Computed values

| Formula | Symmetry | System | Method | Calculated VBM–CBM gap [eV] | measured |
|---|---|---|---|---|---|
| Zr5GaSn2 | I4/mcm, #140 | - | PBEsol | 0.0 | - |
| EuPtGe3 | I4mm | - | r²SCAN | 0.0 | - |
| Pu2O2S | P-3m1, #164 | - | HSE06 | 0.2 | - |
| Sr2MgBr6 | C2/m, #12 | - | HSE06+D3(BJ) | 4.5 | - |
| Na2Ba2UO2S4 | P-1, #2 | - | DD-r2SCANH | 3.1 | - |
| rhombohedral BiAlO3 | R3c, #161 | - | HSE06 | 4.2 | - |
| CI4 | I-42m, #121 | - | GW (G0W0@HSE06) | 3.5 | - |
| IrAlCl6 | C2/m | - | HSE06 | 3.6 | - |
| D019 Fe3Ga | - | - | PBEsol+DMFT | 0.0 | - |
| Ba2WGaO6 | Fm-3m | - | PBEsol | 0.0 | - |
| Sc2InAlN4 | P4mm | - | HSE06 | 1.3 | - |
| In4BPSb4 | R3m, #160 | - | HSE06 | 0.0 | - |
| Rb2K2Pb2SnSi | Amm2, #38 | - | HSE06 | 0.0 | - |
| Cr2VNb2N5 | P1, #1 | P1 ordering | GAM | 0.0 | - |
| Cu2SbSn | Cmmm, #65 | - | PBEsol | 0.0 | - |
| Li2O | Pnma, #62 | at 12 GPa | DD-RSH-CAM | 10.8 | Li2O (Fm-3m) at ambient pressure: band gap = 8.0 eV (single crystal) |
| Ta3W3Mo2 | Immm, #71 | uniaxial [001] strain of +2.4% | HISS | 0.0 | - |
| thortveitite-type Sc2Si2O7 | - | - | HSE06 | 6.4 | - |
| vacancy-ordered double perovskite Rb2SnCl6 | - | at the lattice parameters of Cs2SnCl6 | AM05 | 2.5 | unstrained Rb2SnCl6 (Fm-3m): optical gap = 4.42 eV (powder, diffuse reflectance) |
| Cd2GaBiO6 | R3, #146 | - | QSGW | 2.1 | - |
| LiNbFeSn | F-43m | +1% biaxial strain in the (001) plane | WC | 0.6 | - |
| PtSeO4 | Cmcm, #63 | at 2.5 GPa | evGW@r2SCAN | 1.7 | - |
| Sc3In3Sb2Te4 | P-1, #2 | - | TM | 0.0 | - |
| TiSiC2 | P-4m2, #115 | - | HISS | 2.3 | - |